Calculated properties

* AlHO2 [No. 36], nanosheet, 3-layer-thick film: HSE06@PBE calculated min. direct gap 6.085 eV
* OSeTh(100) slab [No. 129], 10.0 Å thick film: HSE06 calculated min. direct gap 2.317 eV; vs experiment: bulk OSeTh (P4/nmm): band gap = 1.65 eV (single crystal, single-crystal optical absorption)
* ordered In0.5Al0.5N(100) slab [No. 33], 11.4 Å thick film: LDA calculated min. direct gap 1.259 eV; vs experiment: In0.5Al0.5N (alloy, wurtzite, P63mc): optical gap = 2.56 eV (film, sputtered on sapphire, degenerate n-type 10^20-10^21 cm-3, Burstein-Moss shifted)
* ordered W0.5Mo0.5Se2 [No. 59], nanosheet, 1L: HSE06 calculated min. direct gap 2.052 eV; vs experiment: bulk W0.5Mo0.5Se2 (alloy, P63/mmc): smallest direct gap = 1.56 eV (optical absorption at room temperature)
* O2Ti(001) slab [No. 62], 18.0 Å thick film: HSE06 calculated min. direct gap 4.348 eV; vs experiment: bulk O2Ti (anatase, I41/amd): smallest direct gap = 3.5 eV
* HfO2(100) slab [No. 29], 7.8 Å thick film: HSE06@PBE calculated min. direct gap 5.843 eV; vs experiment: bulk HfO2 (monoclinic, P21/c): smallest direct gap = 5.61 eV (powder, 300 K, diffuse reflectance)
* AgBr2Cu [No. 160]: HSEsol calculated min. direct gap 1.895 eV
* ordered In0.6Ga0.4As(100) slab [No. 44], 4.2 Å thick film: PBE0 calculated min. direct gap 2.842 eV
* GeSi2(100) slab [No. 12], slab thickness 17.7 Å, H-passivated: HSE06@PBE calculated min. direct gap 1.462 eV
* rutile GeO2(100) slab, 17.7 Å thick film: PBEsol calculated min. direct gap 1.853 eV; vs experiment: bulk GeO2 (rutile, P42/mnm): band gap = 4.68 eV
* AlSb(110) slab, 13.2 Å thick film: PBE calculated min. direct gap 1.275 eV; vs experiment: bulk AlSb (F-43m): smallest direct gap = 2.2 eV (Gamma-point gap)
* N4Si3, (0001) surface slab, with a thickness of about 7 Å: LDA calculated min. direct gap 1.850 eV
* CdMg2O4Zn(11-20) slab [No. 160], 7.8 Å thick film: vdW-DF calculated min. direct gap 1.293 eV
* 2H-Te2W, nanosheet, 4-layer-thick film: LDA calculated min. direct gap 1.089 eV
* ordered ZnSe0.2Te0.8(100) slab [No. 82], 14.2 Å thick film: PBEsol calculated min. direct gap 1.221 eV
* C2Si [No. 156]: PW91 calculated min. direct gap 2.854 eV
* ZnTa2O6 [C2], (001) surface, 5.8 Å film: PBE calculated min. direct gap 3.924 eV; vs experiment: bulk ZnTa2O6 (Pbcn): band gap = 4.36 eV
* ScInN2, (110) film, about 9 Å thick ({100} on the underlying cubic axes): PBEsol (remark: doubtful: the gap is so narrow that the bands may be crossed or inverted) calculated min. direct gap 0.612 eV
* CdZnS2 [R3m], (11-20) surface, 6.0 Å film: GLLB-SC calculated min. direct gap 3.641 eV
* SnGeBi4Se8 [Cm]: HSEsol calculated min. direct gap 0.218 eV
* Al2GaIn2P5(11-20) slab [No. 160], 6.0 Å thick film: PBEsol calculated min. direct gap 0.611 eV
* O3TiZn(010) slab [No. 33], 10.2 Å thick film: HSE06 calculated min. direct gap 4.265 eV; vs experiment: bulk O3TiZn (R-3): band gap = 3.1 eV
* zinc-blende GaN(110) slab [No. 216], 11.3 Å thick film: GLLB-SC calculated min. direct gap 2.958 eV; vs experiment: bulk GaN (cubic, F-43m): band gap = 3.3 eV
* NaCl-type BaSe(110) slab, 11.6 Å thick film: PBEsol calculated min. direct gap 1.439 eV; vs experiment: bulk BaSe (NaCl structure, Fm-3m): smallest direct gap = 3.66 eV (2 K, at X)